AM05 run on hexagonal In₂GaAlO₆ [P6̄m2, hexagonal], neutral oxygen monovacancy (next to 1 Al), 30-atom cell finished: theoretical largest gap near EF = 0.838 eV, theoretical energy gap between occupied and unoccupied states = 0.413 eV
vdW-DF run on tetragonal CoIrSi₄ [P4/mmm, tetragonal], (101) facet, 6.4 Å film finished: E_vac − EF = 5.03 eV
LDA run on 2H-gallium(III) antimonide, (101̄0) facet, 11.2 Å film (remark: doubtful: it includes the strain energy of another functional's geometry) finished: specific surface energy = 0.54 J/m²
vdW-DF run on rhombohedral GeSb₂S₂Te₂ [R3m, rhombohedral], neutral antimony monovacancy (site 1 of 2), 28-atom cell, from the pure elements (remark: doubtful: it includes the strain energy of another functional's geometry) finished: E_f = 0.08 eV
PBE run on hexagonal Ba₃BAsO₃ [P6₃/mmc, hexagonal], neutral boron-on-arsenic antisite, 32-atom cell finished: average outward displacement of the defect's nearest neighbors = -0.066 angstrom, maximum change in position of a host atom = 0.154 angstrom
r2SCAN run on monoclinic Sc₃B₅As₈ [Pm, monoclinic], carbon incorporated on the arsenic sublattice (site 8 of 8), 1 in 16 (remark: doubtful: it includes the strain energy of another functional's geometry) finished: ΔE_sub = 1.99 eV
r2SCAN run on rhombohedral TiAlO₃ [R3c, rhombohedral] (remark: doubtful: it includes the strain energy of another functional's geometry) finished: E_f = -3.12 eV/atom
r2SCAN run on GeSi2C2Sn [P3m1], neutral Ge-on-Si antisite (next to 4 C), 24-atom cell, from the pure elements finished: E_f = 0.65 eV
rVV10 run on ScHf3 [P63/mmc], (10-10) surface, 11.1 Å film (remark: doubtful: it includes the strain energy of another functional's geometry) finished: specific surface energy = 1.82 J/m²
PBE run on monoclinic CdZnTe₂ [Cm, monoclinic], (010) facet, 4.4 Å film (remark: doubtful: it includes the strain energy of another functional's geometry) finished: specific surface energy = 0.17 J/m²
PBEsol run on tetragonal Cu₂AgTaSe₄ [P4̄2m, tetragonal], tin incorporated on the tantalum sublattice, 1 in 4 finished: ΔE_sub = 3.46 eV
PBEsol run on rhombohedral Li₄Mg₃Cd [R3̄m, rhombohedral] finished: electronic DOS in a window of about ±0.4 eV centered on the Fermi energy = 0.376 states/eV per atom
PBE run on triclinic Y₂InGaAl₂N₆ [P1, triclinic] finished: effective mass of electrons = 0.37 m_e
PBEsol+D3(BJ) run on cubic Sn₇Si [P4̄3m, cubic] finished: electronic DOS in a window of about ±0.4 eV centered on the Fermi energy = 0.090 states/eV per atom
PET-MAD-S 1.6+D3(BJ) (machine-learned potential) run on rhombohedral BiSbSTe₂ [R3m, rhombohedral] finished: E_f = -0.27 eV/atom
PBE run on Cs2ZnBr4 [Pnma], Te substituting for Br (site 3 of 3), 1 in 16 finished: ΔE_sub = 2.50 eV
r2SCAN run on trigonal InScAlN₃ [P3m1, trigonal], neutral aluminum-on-indium antisite, 24-atom cell finished: theoretical largest gap near EF = 2.006 eV, theoretical energy gap between occupied and unoccupied states = 2.006 eV
LDA run on tetragonal Pb₂ZrTiO₆ (lead zirconate titanate 50/50) [P4/mmm, tetragonal] (remark: doubtful: it includes the strain energy of another functional's geometry) finished: E_f = -2.67 eV/atom
revTPSS run on HgTe, (110) film, about 12 Å thick finished: E_vac − E_VBM = 4.83 eV
PET-OMat-S (machine-learned potential) run on orthorhombic Rb₂Pt₃S₄ [Fmmm, orthorhombic] finished: mean atomic volume = 26.6 Å³/atom [experimental value: volume = 25.59 Å³/atom (diffraction)]
RPBE run on trigonal SnO₂ (tin(IV) oxide) [P3₁21, trigonal], (101̄0) facet, 10.6 Å film finished: theoretical band gap Eg = 1.31 eV [experimental value: bulk SnO2 (rutile, P42/mnm): band gap = 3.7 eV]
LDA run on tetragonal SiGeC₂ [P4̄m2, tetragonal], nitrogen incorporated on the carbon sublattice (next to 4 Si), 1 in 16 (remark: doubtful) finished: total spin moment per cell = 0.000 μB, largest on-site spin moment = 0.000 μB
PBE run on monoclinic InGaAl₂N₄ [Cm, monoclinic], (010) facet, 8.1 Å film finished: average nearest-neighbour interatomic distance = 1.902 angstrom, geometric slab thickness excluding atomic radii = 6.807 angstrom, shortest interatomic distance = 1.800 angstrom
PBEsol run on WSe₂ (tungsten(IV) selenide), sheet finished: E_vac − E_CBM = 3.47 eV